DFT results

At the G0W0 with spin-orbit coupling level, YAlO3 (Pnma) shows a calculated band gap of 8.3 eV.
At the r2SCAN level, ZnAgPrAs2 (P3m1, No. 156) shows a shear modulus of 21 GPa and a Young's modulus of 58 GPa.
At the PBEsol level, interstitial S in TiV2C2 (Immm) shows a binding energy of one added S atom of 0.95 eV, a volume that one added S atom takes up of 9.1 Å³ and a change of the cell's net moment with one S atom added of 0.00 μB.
At the HSE06 level, zinc-blende GaP (F-43m) shows a formation energy of -0.5 eV per atom. When GaP (F-43m) is measured, the formation enthalpy is -24.9 kcal/mol (sphalerite, 298 K, from cell with black phosphorus, emf).
According to r²SCAN+rVV10, YTl3S3 (P2_1/m, No. 11) has a bulk modulus of 24 GPa.
At the r2SCAN level, L12 Al3Zr shows a formation energy of -0.5 eV per atom. As measured, Al3Zr (D023 tetragonal (tI16), I4/mmm) has a formation enthalpy of -206.4 kJ/mol (298 K, solution calorimetry in liquid Al).
According to a learned potential, harmonic, on a structure that the potential relaxed and DFT didn't, Hf4BeSr23O32 (Cm, No. 8) has a lowest optical phonon at Γ (negative if imaginary) by a learned potential of 67 cm⁻¹, a highest phonon at Γ without the LO shift by a learned potential of 847 cm⁻¹, a lowest phonon among the waves that double the cell (negative if imaginary) by a learned potential of 44 cm⁻¹, a most imaginary phonon (negative, or 0 if there is none) by a learned potential of 0 cm⁻¹, a top of the phonon spectrum by a learned potential of 862 cm⁻¹ and a mean phonon frequency by a learned potential of 275 cm⁻¹.
At the r2SCAN level, In3Mg9Sr (C2/m, No. 12) shows a density of 3.40 g/cm³, an energy above competing phases of 32 meV/atom, a cohesive energy of 2.02 eV/atom and a states at Fermi level of 0.36 per eV per atom.
According to r2SCAN, CoFe (Fd-3m, No. 227) has a largest atomic moment of 2.86 μB, a magnetisation of 2.40 T, a size of the spin polarisation at Fermi level of 59 % and a lead of parallel spins over the best other order of 269 meV per magnetic atom. Experimentally, CoFe (ordered CsCl type, Pm-3m) has an ordered moment of 3.05 μB (for Fe, approximate). Experimentally, CoFe (phase not stated) has a saturation magnetisation of 2.45 T (293 K, Permendur, nominal 50% Co 50% Fe).
According to r²SCAN+rVV10, the (211) face of GaMg2AgSe4 (I-42m, No. 121) has a surface energy of 0.7 J/m².
At the r2SCAN level, SrHgAs2O7 (P-1) shows a formation energy of -1.7 eV per atom.
At the revTPSS level, FeCo5 (P-3m1) shows a volume of 11 Å³ per atom.